formula & symmetry & case & measured & theory & remark & result \\
\hline
monoclinic Ta$_2$NbRu$_6$Pt$_3$ & C2/m & - & - & HSE06 & - & volume per atom 14.6 Å^3/atom \\
tetragonal ScZrV$_2$Bi$_2$ & I4mm & - & - & HSE12s & - & near-Fermi-level density of states (DOS, window half-width ≈ 0.2 eV) 0.533 states/eV per atom \\
monoclinic VRh & P2/m & - & VRh (P4/mmm): volume = 13.58 Å³/atom (diffraction) & LDA & - & volume per atom 13.0 Å^3/atom \\
Na2InAlS4 & I-4 & - & - & TASK & doubtful & directionally averaged hole effective mass (harmonic mean) 1.008 mₑ \\
monoclinic Mo$_3$SSe$_4$Te & Cm & -2.4% biaxial strain in the (100) plane & - & r2SCAN+D3(BJ) & - & lowest zone-center optical phonon frequency (negative if imaginary) 87.42 cm-1 \\
AuPd & P3m1 & - & - & HSE06 & - & near-Fermi-level density of states (DOS, window half-width ≈ 0.2 eV) 0.586 states/eV per atom; mean magnitude of the group velocity on the Fermi surface 4.940 10⁵ m/s \\
orthorhombic BaPtInSn$_2$ & Imm2 & -1.6% biaxial strain in the (001) plane & - & SG4 & - & near-Fermi-level density of states (DOS, window half-width ≈ 0.2 eV) 0.383 states/eV per atom; energy relative to the unstrained structure 4.150 meV atom⁻¹; mean in-plane stress (negative in compression) -1.503 GPa \\
tetragonal MnCo$_2$Ga$_3$ & P4/mmm & -3.6% biaxial strain in the (110) plane & - & r2SCAN+rVV10 & - & volume per atom 11.6 Å^3/atom \\
cubic TiNi$_2$ & Fd$\bar{3}$m & - & - & TPSS & - & near-Fermi-level density of states (DOS, window half-width ≈ 0.2 eV) 1.354 states/eV per atom \\
trigonal Y$_2$In$_3$Ga$_3$Sb$_8$ & P3m1 & - & - & HSE06 & - & calculated lowest direct band-gap energy E$_{dir}$ 0.234 eV \\
tetragonal Cs$_2$ScCl$_5$ & P4/mmm & - & - & LDA & doubtful: it includes the strain energy of another functional's geometry & formation enthalpy -2.31 eV per atom \\
rhombohedral Y$_3$Se$_2$SF$_3$ & R32 & - & - & SevenNet-l3i5 (machine-learned potential) & - & isotropic shear modulus μ (Hill approximation) 40.62 GPa; VRH Young's modulus 106.4 GPa; largest normal-mode wavenumber at the simulation cell's Brillouin-zone center 333.6 cm-1; YSeF–YSF mixing energy (P$\bar{6}$m2 endmembers as reference) 6.938 meV atom⁻¹; Hill-averaged Poisson ratio 0.310; isotropic aggregate V$_P$ 5.290 km/s \\
cubic CsTaO$_3$ & Pm$\bar{3}$m & - & - & HSE06 & - & volume per atom 13.8 Å^3/atom \\
CeSnO4 & P4/mmm & -1.5% biaxial strain in the (001) plane & - & rVV10+U+SOC & - & lowest zone-center optical phonon frequency (negative if imaginary) -266.3 cm-1 \\
rhombohedral Sc$_2$YAl$_2$N$_5$ & R$\bar{3}$m & - & - & MS2 & - & calculated lowest direct band-gap energy E$_{dir}$ 1.714 eV \\
bct In & - & - & a = 3.25, c = 4.95 Å (A6, body-centred tetragonal cell), density = 7.31 g/cm³ (distorted ccp) & PBEsol & - & lattice parameter a 3.190 Å; c 5.025 Å; ρ 7.458 g cm⁻³; average nearest-neighbor distance 3.190 Å \\
orthorhombic TlHBr & Immm & - & - & r2SCAN & - & lowest zone-center optical phonon frequency (negative if imaginary) 22.07 cm-1; direction-averaged optical dielectric constant 3.534; long-wavelength refractive index n$_∞$ averaged over polarisation directions 1.880 \\
tetragonal Zr$_2$ZnIn & I4/mmm & - & - & MACE-MPA-0 (machine-learned potential) & - & formation enthalpy -0.28 eV per atom \\
rhombohedral MgBiO$_3$ & R$\bar{3}$ & - & - & HSE06 & - & calculated band gap 1.79 eV \\
WMo2Pt & P4/mmm & - & - & PBEsol & - & lattice parameter a 3.915 Å; c 3.971 Å; ρ 15.58 g cm⁻³; average nearest-neighbor distance 2.768 Å \\
WC-type ZrSe & - & - & - & AM05 & - & volume per atom 19.4 Å^3/atom \\
orthorhombic MgLa$_2$ & Cmcm & - & - & PBEsol & - & formation enthalpy -0.04 eV per atom \\
trigonal TaV$_3$Ga$_2$C$_2$ & P3m1 & - & - & HSE06 & without LO-TO splitting & highest phonon wavenumber at q = 0 (without LO–TO splitting) 703 cm-1 \\
MgTiNi2 & Fm-3m & - & - & r2SCAN-L & - & calculated band gap 0.00 eV \\